Calculated properties

PET-OMat-S (machine-learned potential) gives hexagonal Ta4Cr3 (space group P6/mmm, hexagonal) (+2.4% uniaxial strain along [0001]) a lowest zone-centre optic mode frequency (negative when imaginary) of 87.55 cm^-1.

SevenNet-0 (machine-learned potential) gives rhombohedral GeSi6C (space group R3m, rhombohedral) (at 10 GPa) (remark: without LO-TO splitting) a top zone-centre optical mode of 691 cm^-1.

DFT (PBEsol) gives tetragonal Sr4Bi2O (space group I4mm, tetragonal) a lowest zone-centre optic mode frequency (negative when imaginary) of 52.27 cm^-1, a lattice thermal conductivity (κxx + κyy + κzz)/3 at room temperature of 1.555 W/(m K), a lattice contribution to the thermal conductivity normal to the c axis at room temperature of 1.953 W/(m K), a c-axis κ_lat at room temperature of 0.758 W/(m K) and a lattice thermal conductivity (κxx + κyy + κzz)/3 at room temperature with one isotope per element of 1.557 W/(m K).

DFT (r2SCAN) predicts that MgCdZnSe3 (space group Cm) has a calculated band gap of 1.92 eV.

DFT (PBEsol) gives Hf2Ge (space group I4/mcm) (+1.5% shear strain between [001] and [110]) a density of states within about 0.2 eV of the Fermi energy of 0.390 states/eV per atom, an energy relative to the unstrained structure of 1.565 meV atom⁻¹ and a shear stress component of 1.776 GPa.

rVV10 gives AuNCO (space group Cmcm) a formation energy of 0.30 eV atom⁻¹.

DFT (PBEsol) predicts that hexagonal GaP (space group P-6m2, hexagonal) has a V/N of 17.0 A^3/atom. Experiment gives GaP (F-43m) a volume of 20.24 Å³/atom (diffraction).

vdW-DF-cx gives monoclinic ordered HfS1.5Se0.5 (space group Pm, monoclinic) a formation energy of -1.70 eV atom⁻¹.

DFT (PBEsol) gives monoclinic Zn6S5O (space group Pm, monoclinic) (remark: doubtful) a total (electronic + ionic) dielectric constant of 10.6.

hybrid DFT (HSE06) gives rhombohedral ordered Mg0.5Zn0.5Se (space group R-3m, rhombohedral) a calculated smallest direct gap of 1.576 eV, a Voigt–Reuss–Hill shear modulus of 33.10 GPa, a modulus of elasticity (Hill average) of 86.12 GPa, an elastic constant C11 of 125.2 GPa, an elastic constant C12 of 51.17 GPa and an elastic constant C13 of 40.23 GPa.

DFT (r2SCAN) gives CsRbHfBr6 (space group I-4) (remark: doubtful) a formation energy of -2.02 eV atom⁻¹.

r2SCAN+rVV10 gives tetragonal Sc3Pd2Ag (space group P4/mmm, tetragonal) a V/N of 18.3 A^3/atom.

HSE12s predicts that hexagonal GaSi5 (space group P-6m2, hexagonal) has a density of states within about 0.2 eV of the Fermi energy of 0.350 states/eV per atom.

DFT (PBEsol) predicts that rhombohedral SrCoF6 (space group R-3m, rhombohedral) (+1.5% uniaxial strain along [1-100]) has a net magnetic moment μ of 0.12 Bohr magnetons per atom.

hybrid DFT (HSE06) gives tetragonal Ca2AuMg (space group P4/mmm, tetragonal) a V/N of 27.2 A^3/atom.

PET-OMAD-S+D3(BJ) (machine-learned potential) predicts that In2P2S2TeSe5 (space group P1) has a shear sound speed (polycrystalline) of 1.679 km s⁻¹ and a θD from the mean sound velocity of 190.7 K.

PBEsol+D3(BJ) gives hexagonal AgAlO2 (space group P6_3/mmc, hexagonal) (+3% uniaxial strain along [0001], other dimensions held) a total (electronic + ionic) dielectric constant of 11.1.

TPSS gives orthorhombic ReCrB2 (space group Amm2, orthorhombic) (remark: doubtful: it includes the strain energy of another functional's geometry) a formation energy of -0.37 eV atom⁻¹.

MS1 predicts that tetragonal ordered AuGa0.25Al0.75 (space group P4/mmm, tetragonal) has a formation energy of -0.34 eV atom⁻¹.

WC gives wurtzite BeSe (+3% biaxial strain in the (11-20) plane) a calculated band gap of 2.90 eV. Measurements on unstrained BeSe (F-43m) find a band gap of 4.2 eV.

LDA+SOC gives cubic Fr2NaInF6 (space group Fm-3m, cubic) an elastic constant C44 of 24.83 GPa, a νH of 0.295, a longitudinal wave speed cL in a polycrystal of 3.367 km s⁻¹, a shear sound speed (polycrystalline) of 1.816 km s⁻¹ and a θD from the mean sound velocity of 235.1 K.

hybrid DFT (HSE06) gives cubic AuZn3 (space group Pm-3m, cubic) a V/N of 15.3 A^3/atom. As measured, AuZn3 (Pm-3n) has a volume of 15.43 Å³/atom (diffraction).

rVV10 predicts that rhombohedral ZrSn2Te6 (space group R-3, rhombohedral) (remark: doubtful: it relaxed to a cell whose proportions differ from the given one's by over 8%) has a lowest zone-centre optic mode frequency (negative when imaginary) of 41.10 cm^-1.

PET-OMAD-S (machine-learned potential) gives MoPt2-type VPt2 (-2.25% biaxial strain in the (010) plane, other dimensions held) (remark: without LO-TO splitting) a top zone-centre optical mode of 263 cm^-1.

hybrid DFT (HSE06) predicts that Ga2Al3P2As3 (space group R3m) has a calculated band gap of 1.96 eV.

DFT (r2SCAN) predicts that orthorhombic CrP4 (space group Immm, orthorhombic) (remark: doubtful: it relaxed to a cell whose proportions differ from the given one's by over 8%) has a net magnetic moment μ of 0.42 Bohr magnetons per atom.

rev-vdW-DF2 predicts that CaBi2S4 (space group R-3m) has a lowest zone-centre optic mode frequency (negative when imaginary) of 32.19 cm^-1.

PET-MAD-S 1.6+D3(BJ) (machine-learned potential) gives trigonal CsK2I3 (space group P-3m1, trigonal) a formation energy of -1.94 eV atom⁻¹.

TASK predicts that hexagonal Ga2AlP3 (space group P6_3mc, hexagonal) has a calculated band gap of 2.26 eV.

optPBE-vdW predicts that hexagonal KBaAs (space group P6_3/mmc, hexagonal) has an effective mass of electrons of 0.19 m0.

DFT (r2SCAN) gives trigonal Lu3Zr2N4 (space group P-3m1, trigonal) a density of states within about 0.2 eV of the Fermi energy of 0.368 states/eV per atom.

PET-OMat-S (machine-learned potential) predicts that trigonal SrGe2Te3 (space group P-3m1, trigonal) has a formation energy of -0.57 eV atom⁻¹.